DFT results

6H-SiC [No. 186], +1.8% shear, axes [11-20] and [1-100] by TM → hole effective mass m_h* harmonically averaged over directions 0.705 mₑ, energy difference ΔE with respect to the unstrained lattice 1.980 meV per atom, shearing stress 3.440 GPa [measured: SiC (6H, P63mc): hole mass = 1 m_e (p-type, Hall measurements)]
W2PtCo2Si4 [P3m1] by HSE06 hybrid DFT → E_form 0.0 eV atom⁻¹
V₃Co₇ [No. 12] by SCAN+rVV10 → DOS near E_F (about ±0.2 eV) 0.827 states/eV per atom
Nb4Ru5Pt [C2/m] by DFT-LDA → V/N 15 Å³/atom
Ta₄Pd [No. 87] by r2SCAN+SOC → calculated energy band gap 0.0 eV
Ag₂SnSiTe₄ [No. 1], ε_[010] = +1.5%, uniaxial by DFT (PBEsol) → maximum distance from Te to its first-shell neighbors 3.221 Å, average transverse strain -0.497 %
C₁₂H₁₂N₂Te₂ [No. 2], under 3 GPa by HSE06+D3 → a 6.442 Å, lattice parameter b 7.106 Å, cell length c 7.336 Å, density 2.660 g/cc, mean nearest-neighbour distance 1.213 Å, min. C–1NN distance 1.077 Å
A15 Nb₃Si [No. 223] by OFR2 → DOS near E_F (about ±0.2 eV) 1.336 states/eV per atom
V₂MoSe₆ [No. 187], ε_[11-20] = +2%, uniaxial by PBEsol+DMFT → largest long-lived d-shell local moment in the paramagnetic state 0.605 μ_B, largest instantaneous d-shell magnetic moment 1.869 μ_B, quasiparticle mass renormalization 1.637
Ti₆RhPd [No. 200], lattice fixed to that of V₆RhPd by optB88-vdW (remark: doubtful: the average over energy may be far from the value at the Fermi level itself, and can even change the other way) → DOS near E_F (about ±0.2 eV) 1.253 states/eV per atom
C₈H₂₄N₆NiO₄ [No. 2] by r2SCAN+rVV10 → largest single-site spin moment (m_max) 1.540 μ_B
Se [No. 12], under 8 GPa by DFT-LDA (remark: doubtful: the k-mesh, or the interpolation on it, may be too coarse) → V/N 20 Å³/atom [measured: Se (P21/c) at ambient pressure: volume = 30.28 Å³/atom (diffraction)]
AgCu [No. 11] by MACE-MPA-0 (machine-learned potential) (remark: without LO-TO splitting) → maximum zone-center phonon frequency (no LO-TO splitting) 197 cm⁻¹
α-Zn₃P₂, under 15 GPa by DFT (PBEsol) → V/N 15 Å³/atom [measured: Zn3P2 (P42/nmc) at ambient pressure: volume = 18.59 Å³/atom (diffraction)]
Fe3B [I-42m], +1.5% biaxial strain in the (001) plane by DFT (PBEsol) → net magnetization 1.3 Bohr magnetons per atom
Ba₂ZnSeO₆ [No. 225] by WC → calculated energy band gap 0.0 eV
Cd₂Zn₂S₃Se [No. 156] by DFT-LDA → calculated energy band gap 1.1 eV
BaLa5S8 [I-4] by TM → E_form -2.3 eV atom⁻¹
Sr2IrAl2 [C2/m] by GAM (remark: doubtful: it relaxed to a cell whose proportions differ from the given one's by over 8%) → V/N 26 Å³/atom
Ru₇Ga₃ [No. 12] by DFT (PBEsol) → E_form 0.0 eV atom⁻¹
EuAu [No. 63], ε_biax = +0.8% in the (001) plane by r2SCAN meta-GGA → net magnetization 3.6 Bohr magnetons per atom
MgPd₄Pt₄ [No. 139] by DFT (PBEsol) → DOS near E_F (about ±0.2 eV) 1.180 states/eV per atom
CS₂ [No. 64], under 4 GPa by DFT-LDA → compression modulus 32 GPa
C₈H₆N₂O₂Se₄ [No. 2] by rVV10 (remark: doubtful) → m_e* 0.79 mₑ
zinc-blende ZnO, +3.38% shear, axes [110] and [001] by HSE06 hybrid DFT → calculated smallest direct gap 2.350 eV, median of the optical transition energies 9.091 eV [measured: unstrained ZnO (zinc blende, F-43m): band gap = 3.27 eV]
Sr3ZrTi2O9 [P-3m1] by AM05 → m_e* 0.56 mₑ
Ti₇Mn₂ [No. 12] by PET-OMat-S (machine-learned potential) → E_form -0.2 eV atom⁻¹
ScInGaNiO₆ [No. 146] by HSE06 hybrid DFT → net magnetization 0.1 Bohr magnetons per atom
chalcopyrite CdSiAs₂, under 2 GPa by HSE06 hybrid DFT → calculated energy band gap 1.7 eV [measured: CdSiAs2 (chalcopyrite, I-42d) at ambient pressure: band gap = 1.6 eV (298 K)]
HfTiAu₈Zn₆ [No. 65], ε_[100] = -1.2%, uniaxial by MACE-MPA-0 (machine-learned potential) → V/N 17 Å³/atom
CuCl₂, 2D form by DFT (PBEsol) → valence band maximum below the vacuum level 6.4 eV
NaAlAg₂Cl₆ [No. 146], under 6 GPa by HSE06 hybrid DFT → V/N 20 Å³/atom